DFT results

Calculations on titanium cobalt antimonide (TiCoSb) (P4/nmm) with LAK yield a calculated band gap of 0.00 eV. Calculations on B2CO (I-42d) (at 2.5 GPa) with HSE06 yield a calculated band gap of 4.22 eV. Calculations on Nb₄Ta₃Mo₂ (P-3m1) with HSE06 (remark: doubtful: it includes the strain energy of another functional's geometry) yield a heat of formation of -0.04 eV atom⁻¹. Calculations on ScHf₄Ti (Amm2) (+2.4% biaxial strain in the (100) plane, other dimensions held) with HSE06 yield a calculated band gap of 0.00 eV. With sX-LDA, we obtain for CsK₂OI (P4/mmm) a calculated band gap of 1.32 eV. Experimentally, NaLiTe (Pnma) has a volume of 25.07 Å³/atom (diffraction). Calculations on NaLiTe (F-43m) with PET-MAD-S 1.6 (machine-learned potential) yield a volume of 27.6 Å3/atom. Calculations on Ir₄PdAuZn₆ (I4/mmm) with PBEsol yield a speed of sound (shear waves, polycrystal) of 2.290 km/s and an elastic-constant Debye temperature TD of 319.6 K. Calculations on NbS (P-6m2) (+2% biaxial strain in the (10-10) plane) with LDA yield a near-Fermi-level density of states (DOS, window half-width ≈ 0.2 eV) of 0.611 states/eV per atom, a Fermi-surface average of vF of 5.803 10⁵ m/s, an E_strain of 13.75 meV atom⁻¹ and a mean in-plane normal stress in the tension-positive convention of 7.352 GPa. Calculations on ZrCrN (P4/nmm) with SCAN yield a volume of 12.1 Å3/atom. Calculations on Ti2TaMo3 (P3m1) with MACE-MPA-0 (machine-learned potential) (remark: without LO-TO splitting) yield a maximum zone-center phonon frequency (no LO-TO splitting) of 308 cm⁻¹. With rSCAN, we obtain for AgRhSe₂ (R3m) (remark: doubtful: it includes the strain energy of another functional's geometry) a heat of formation of -0.32 eV atom⁻¹. With r2SCAN, we obtain for Li₂CdSnSe₂Te₂ (C2) (on the lattice of Li2CdGeSe2Te2) an average nearest-neighbor distance of 2.548 Å and an average distance from the Sn site to its 4 nearest neighbors of 2.636 Å.